DFT results

BP12Pt6Si17 (P1)
functional: PBEsol
remark: doubtful: the cell isn't fully relaxed
calculated largest gap near EF: 0.372 eV
calculated E_LUMO − E_HOMO: 0.000 eV

Bi2O4Sr (C2/m), Sc(Bi) (site 1 of 2), sublattice concentration 1/8
functional: HSE06
calculated largest gap near EF: 3.526 eV
calculated E_LUMO − E_HOMO: 3.526 eV

ordered Cs0.75K0.25Cl (Cmmm), Vac(K)[0], periodic cell with 32 atoms
functional: r2SCAN
calculated largest gap near EF: 5.562 eV
calculated E_LUMO − E_HOMO: 0.000 eV

O4WZn2 (C2/c), S(O) (3-fold site), sublattice concentration 1/16
functional: HSE06
calculated largest gap near EF: 1.708 eV
calculated E_LUMO − E_HOMO: 1.708 eV

α-MoNiO4
functional: HSE06
calculated largest gap near EF: 3.885 eV
calculated E_LUMO − E_HOMO: 3.885 eV
maximum local spin moment: 1.678 Bohr magnetons
measured: band gap = 2.0 eV, ordered moment = 1.62 μB (for Ni, 1.5 K, neutron powder diffraction)

Ba2Mg2Sb2O (P63/mmc)
functional: HSE06
calculated largest gap near EF: 1.385 eV
calculated E_LUMO − E_HOMO: 1.385 eV

rutile GeO2 (P42/mnm), Pd substituting for Ge, 1 in 16
functional: B3PW91
calculated largest gap near EF: 3.682 eV
calculated E_LUMO − E_HOMO: 3.682 eV
measured: undoped GeO2 (rutile, P42/mnm): band gap = 4.68 eV (10 K, optical absorption)

MgSe2Te2Zn3 (P3m1), Fe(Zn) (next to 1 Se and 3 Te), sublattice concentration 1/12
functional: DD-RSH-CAM
remark: doubtful
calculated largest gap near EF: 2.051 eV